{"formula": "CdZn3S4", "sg": "Amm2", "xc": "r²SCAN", "atomic volume [Å3/atom]": 20.9}
{"formula": "orthorhombic LaAgPt2In2", "sg": "No. 66", "xc": "r2SCAN+SOC", "atomic volume [Å3/atom]": 21.3}
{"formula": "Fr2RbBiH2F4", "sg": "I4/mmm", "xc": "r²SCAN", "atomic volume [Å3/atom]": 23.9}
{"formula": "Sc3GaO", "sg": "Pm-3m", "xc": "r²SCAN", "atomic volume [Å3/atom]": 16.4}
{"formula": "Sn2Ge7Si3", "sg": "P3m1", "xc": "PET-OMat-S (machine-learned potential)", "atomic volume [Å3/atom]": 24.9}
{"formula": "tetragonal Cs2ClBr", "sg": "No. 123", "xc": "HSE06", "atomic volume [Å3/atom]": 46.8}
{"formula": "cubic Ba3GeO5", "sg": "No. 215", "xc": "rigid-ion Morse (force field)", "atomic volume [Å3/atom]": 19.9}
{"formula": "monoclinic YInSc2Ga2N6", "sg": "No. 8", "xc": "r2SCAN+SOC", "atomic volume [Å3/atom]": 12.5}
{"formula": "PbSnO3", "sg": "R-3c", "xc": "r²SCAN", "atomic volume [Å3/atom]": 13.5, "experimental value": "PbSnO3 (Fd-3m): volume = 15.39 Å³/atom (diffraction)"}
{"formula": "NiBi2", "sg": "C2/m", "case": "+2.4% uniaxial strain along [001]", "xc": "HISS", "atomic volume [Å3/atom]": 23.5}
{"formula": "trigonal barium disilicide", "sg": "No. 164", "case": "-2.4% uniaxial strain along [11-20]", "xc": "r2SCAN+SOC", "atomic volume [Å3/atom]": 25.3, "experimental value": "unstrained BaSi2 (P-3m1): volume = 25.20 Å³/atom (diffraction)"}
{"formula": "orthorhombic MnFe2Si3", "sg": "No. 65", "xc": "PET-OMat-S (machine-learned potential)", "atomic volume [Å3/atom]": 13.3}
{"formula": "rhombohedral In2GaP3", "sg": "No. 146", "xc": "r²SCAN", "atomic volume [Å3/atom]": 23.8}
{"formula": "hexagonal SrTe (strontium telluride)", "sg": "No. 194", "case": "-2.4% uniaxial strain along [11-20]", "xc": "PBEsol", "atomic volume [Å3/atom]": 36.2}
{"formula": "monoclinic MgCd2Zn4O7", "sg": "No. 8", "case": "+0.5% biaxial strain in the (001) plane", "xc": "HSE06", "atomic volume [Å3/atom]": 10.7}
{"formula": "triclinic MgPbSeS", "sg": "No. 1", "xc": "r2SCAN+rVV10", "atomic volume [Å3/atom]": 25.7}
{"formula": "cubic TiCo4Pt", "sg": "No. 216", "xc": "SevenNet-l3i5 (machine-learned potential)", "atomic volume [Å3/atom]": 12.4}
{"formula": "tetragonal CuAgCoBr4", "sg": "No. 82", "case": "+3% uniaxial strain along [110]", "xc": "SOGGA", "atomic volume [Å3/atom]": 26.1}
{"formula": "orthorhombic InGaPSb", "sg": "No. 17", "xc": "HSE06", "atomic volume [Å3/atom]": 27.2}
{"formula": "orthorhombic Na2SnBr4", "sg": "No. 65", "xc": "rev-vdW-DF2", "atomic volume [Å3/atom]": 31.3}
{"formula": "Sb2Se2BrCl", "sg": "Cm", "xc": "BEEF-vdW", "atomic volume [Å3/atom]": 32.4}
{"formula": "hexagonal SrAl2P2", "sg": "No. 194", "xc": "LDA", "atomic volume [Å3/atom]": 21.7}
{"formula": "Zr3Mo", "sg": "Immm", "xc": "r2SCAN+SOC", "atomic volume [Å3/atom]": 21.1}
{"formula": "trigonal Ti3Ta3Al2C4", "sg": "No. 156", "xc": "PBEsol", "atomic volume [Å3/atom]": 12.7}
{"formula": "tetragonal Ti2SiC", "sg": "No. 123", "case": "-1% uniaxial strain along [100]", "xc": "SevenNet-l3i5 (machine-learned potential)", "atomic volume [Å3/atom]": 13.6}
{"formula": "tetragonal W2RhCo", "sg": "No. 139", "xc": "r²SCAN", "atomic volume [Å3/atom]": 13.8}
{"formula": "hexagonal YRuGa", "sg": "No. 187", "xc": "vdW-DF2", "atomic volume [Å3/atom]": 21.3}
{"formula": "tetragonal InAlTe2", "sg": "No. 140", "xc": "r²SCAN", "atomic volume [Å3/atom]": 32.2}
{"formula": "tetragonal Mg2ZnHgS4", "sg": "No. 111", "xc": "PBEsol", "atomic volume [Å3/atom]": 22.3}
{"formula": "tetragonal LaPt2Al2B", "sg": "No. 123", "xc": "MS-PBEl", "atomic volume [Å3/atom]": 17.5}
{"formula": "rhombohedral Mg4SnSSe4", "sg": "No. 160", "xc": "r²SCAN", "atomic volume [Å3/atom]": 21.4}
{"formula": "AgGa2AsS2", "sg": "I-4m2", "case": "at 1 GPa", "xc": "HSE06", "atomic volume [Å3/atom]": 22.0}